DFT results

We ran HSE06 hybrid DFT on TiW2Mo4Al (R-3m) and found that its D(E) averaged from about 0.4 eV below to about 0.4 eV above EF is 0.651 states/eV per atom.
We ran HISS on a substitutional B impurity at the N site (BN) (next to 5 Sc and 1 Ti) in Sc₂TiN₃ (I4/mmm, tetragonal) (1/15 substitution) and found that its D(E) averaged from about 0.4 eV below to about 0.4 eV above EF is 0.116 states/eV per atom.
We ran HSE06 hybrid DFT on Mg substituting for Mo in MoP (P3m1) (1 in 18) and found that its D(E) averaged from about 0.4 eV below to about 0.4 eV above EF is 0.310 states/eV per atom.
We ran HSE06 hybrid DFT on a neutral Cu vacancy (VCu) in ZrCu₄Al₈ (Immm, orthorhombic) (26-atom supercell) and found that its D(E) averaged from about 0.4 eV below to about 0.4 eV above EF is 0.277 states/eV per atom.
We ran GGA-PBEsol on C14 Mg₂Er and found that its D(E) averaged from about 0.4 eV below to about 0.4 eV above EF is 2.351 states/eV per atom, its spin polarisation in the vicinity of the Fermi level is -65.97 % and its maximum local spin moment is 2.423 μ_B. In the lab, it shows an ordered moment of 7.6 μB (for Er, 3.7 K, neutron powder diffraction).
We ran r2SCAN meta-GGA on La2InGa (P4/mmm) and found that its D(E) averaged from about 0.4 eV below to about 0.4 eV above EF is 0.590 states/eV per atom.
When WTaMoRu₅ (Cm, monoclinic) is calculated with SG4, the D(E) averaged from about 0.4 eV below to about 0.4 eV above EF is 0.892 states/eV per atom and the E_mix (ref. WMo₂Ru₅ and WTa₂Ru₅, both Fmm2) is -0.845 meV atom⁻¹.
We ran HSE12s on Ti₂BiSb (P2₁, monoclinic) and found that its D(E) averaged from about 0.4 eV below to about 0.4 eV above EF is 0.461 states/eV per atom and its E_mix (ref. TiBi and TiSb, both P213) is 6.700 meV atom⁻¹.